First-principles data

According to N12-SX, NaCdI3 [C2/m] has a computed lowest direct bandgap of 2.986 eV. According to B3LYP, In4NP2As [Pmm2] has a computed lowest direct bandgap of 0.611 eV. According to SCAN0, AgInGa4S4Se4 [P-42m] ([110]–[001] shear strain: +0.75%) has a computed lowest direct bandgap of 2.499 eV. At the DFT (LDA) level, Li2TlAsS4 [I-42m] shows a computed lowest direct bandgap of 1.258 eV. According to DFT-PBEsol, HfTiRuPtSb2 [Cc] (under uniaxial strain of +0.8% in the [010] direction) has a computed lowest direct bandgap of 0.917 eV. According to DD-PBE0, ordered Ga0.4In0.4Al0.2N [R-3m] has a computed lowest direct bandgap of 2.400 eV. According to LMBJ, MgCu2HfTe4 [I-42m] (biaxially strained by -2% in the (001) plane) has a computed lowest direct bandgap of 1.139 eV. At the HSEsol level, ordered Mg0.5Zn0.5S0.5Se0.5 [R3m] (biaxially strained by +1.5% in the (10-10) plane) shows a computed lowest direct bandgap of 2.446 eV. At the DFT-HSE06 level, CaNiS2 [Cmcm] (remark: doubtful) shows a computed lowest direct bandgap of 1.242 eV. At the HISS level, InB3Sb4 [Cm] (remark: doubtful) shows a computed lowest direct bandgap of 0.398 eV. According to DFT-HSE06, KNaCaSn [F-43m] has a computed lowest direct bandgap of 1.500 eV. At the DFT (LDA) level, h-boron nitride [P63/mmc] shows a computed lowest direct bandgap of 4.456 eV. As measured, BN (hexagonal layered, P63/mmc) has a smallest direct gap of 6.36 eV (film, 300 K, photocurrent excitation spectroscopy). According to DFT-HSE06, SrCa2In2As4 [C2/m] has a computed lowest direct bandgap of 1.138 eV. At the DFT-PBEsol level, KGaPo2 [I4/mcm] (remark: doubtful: the gap is so narrow that the bands may be crossed or inverted) shows a computed lowest direct bandgap of 0.374 eV. At the DD-PBE0 level, Cs2AsF5 [I4mm] shows a computed lowest direct bandgap of 8.742 eV. At the GW (G₀W₀@r²SCAN) level, ordered KLi2P0.5Sb0.5 [Pmm2] shows a computed lowest direct bandgap of 1.846 eV. According to GW (G₀W₀@r²SCAN), YScIn2N4 [R-3m] has a computed lowest direct bandgap of 2.878 eV. According to MVS, indium antimonide (InSb) has a computed lowest direct bandgap of 1.397 eV. As measured, InSb (F-43m) has a band gap of 0.17 eV (zincblende, 300 K). According to DFT-HSE06, LuIn2GaO6 [P-6m2] has a computed lowest direct bandgap of 3.273 eV. At the DFT-HSE06 level, NaCaSb [F-43m] shows a computed lowest direct bandgap of 2.449 eV. According to DFT-HSE06, InB3As4 [P-4m2] (remark: doubtful) has a computed lowest direct bandgap of 0.651 eV. At the DFT-PBEsol level, ordered PbSe0.8Te0.2 [C2/m] (+1.5% axial strain along [001] at fixed cross-section) shows a computed lowest direct bandgap of 0.323 eV. According to GFN1-xTB (tight binding), ordered Ge0.25Si0.75 [P-4m2] ([100]–[001] shear strain: +1.5%) (remark: doubtful: the gap is so narrow that the bands may be crossed or inverted) has a computed lowest direct bandgap of 0.374 eV. According to rSCAN, BaSr2CdTe4 [P2/m] has a computed lowest direct bandgap of 1.025 eV.